First-principles data

Task: estimate the DFT-PBEsol result for InGa2Al3As6 in P3m1.
Answer: computed band gap 0.3 eV

Task: estimate the HISS result for C20H12N4NiS8 in P-1 (at 4 GPa).
Answer: computed band gap 0.0 eV

Q: What does DFT-PBEsol give for rhombohedral Ba₂Br₆InK in R3?
A: The computed band gap is 3.5 eV.

Q: What does M06-SX give for trigonal ordered Si₀.₅Sn₀.₅ in P3̄m1 (remark: doubtful)?
A: The computed band gap is 0.8 eV.

Q: What does AM05 give for β-cristobalite O₂Si in I4̄2d?
A: The computed band gap is 5.9 eV.
Experimentally, O2Si (phase not stated) has a band gap of 8.8 eV (approximate value).

Q: What does HSE12s give for orthorhombic Mo₆NbTa₅ in Immm (at a pressure of 3 GPa)?
A: The computed band gap is 0.0 eV.

Task: estimate the hybrid DFT (HSE06) result for h-O₃W in P6/mmm (under +3.38% shear between [11̄00] and [0001]).
Answer: computed band gap 1.7 eV
Measurements on O3W (P6/mmm) find a band gap of 2.81 eV (nanostructure, UV-vis diffuse reflectance).

Q: What does hybrid DFT (HSE06) give for tetragonal CuLu₂O₄ in I4/mmm (in the unit cell of La₂CuO₄)?
A: The computed band gap is 0.0 eV.

Q: What does hybrid DFT (HSE06) give for orthorhombic Co₃Cu₆TiZr₂ in Fmmm?
A: The computed band gap is 0.0 eV.

Q: What does r2SCAN+D3(BJ) give for monoclinic S₈Ta₅ in C2/m (at a pressure of 3 GPa)?
A: The computed band gap is 0.0 eV.

Task: estimate the HSE06+D3 result for triclinic C₄H₈N₂O₂Se in P1̄ (-1% (010) biaxial strain).
Answer: computed band gap 3.4 eV

Q: What does DFT-PBEsol give for KAlSe2 in I4/mcm (+2.4% biaxial strain in the (001) plane, other dimensions held)?
A: The computed band gap is 2.8 eV.

Q: What does WC give for tetragonal Co₂MoRu in I4/mmm (in the unit cell of TaRuCo₂)?
A: The computed band gap is 0.0 eV.

Q: What does LDA+U give for monoclinic Ba₂HgO₄Sr in P2/m?
A: The computed band gap is 1.2 eV.

Q: What does hybrid DFT (HSE06) give for orthorhombic Al₂Co₃Ir₂Pt in Pmmm (+1% (001) biaxial strain)?
A: The computed band gap is 0.0 eV.

Q: What does SCAN give for tetragonal GeO₂Pt in P4/nmm?
A: The computed band gap is 0.0 eV.